DFT results

AlB4Fe4Ga [C2/m] | HSE06 hybrid DFT | calculated bandgap 0.00 eV
CHf2 [P-3m1] | r2SCAN meta-GGA | frequency of the lowest Γ-point optical mode (negative values denote imaginary frequencies) 128.6 cm⁻¹
Fr2NbSeCl5 [I4mm], +3% uniaxial strain along [001], other dimensions held | r2SCAN meta-GGA | mean nearest-neighbour distance 2.724 Å | shortest Nb nearest-neighbour distance 2.335 Å | longest Nb bond length in the first coordination shell 2.604 Å
As2Ga3N [I-4m2], (001)-plane biaxial strain: +1.5% | MS-PBEl | total energy per atom referenced to zero strain 3.309 meV/atom | average in-plane stress (σ_xx + σ_yy)/2 (tensile > 0) 1.687 GPa
AsP3 [R3] | r2SCAN meta-GGA | static k value 14.3
MgS5Sr4 [I4/mmm] | SOGGA11 | conduction-band effective mass 0.45 m₀
HNaTe [P21/m] | DFT-LDA (remark: without LO-TO splitting) | highest phonon wavenumber at q = 0 (without LO–TO splitting) 1934 cm⁻¹
GeIrMoSi [Cmmm] | DFT-LDA | density of states N(E) averaged over approximately E_F ± 0.2 eV 0.555 states/eV per atom
Ba4C3F [Pm-3m] | DFT (PBEsol) (remark: doubtful: the cell is unstable against strain in DFT) | elastic stiffness constant C11 8.09 GPa | elastic stiffness constant C12 68.34 GPa | elastic stiffness constant C44 21.59 GPa
AsNaO4Zn [I-4], +2% uniaxial strain parallel to [100] | HSE06 hybrid DFT | calculated bandgap 4.94 eV
Bi2Se5 [Fdd2] | r2SCAN meta-GGA | cell volume per atom 36.4 Å³/atom
C15 ZrCo2 [Fd-3m] | EAM (force field) | cell volume per atom 13.9 Å³/atom [experiment: volume 13.89 Å³/atom (diffraction)]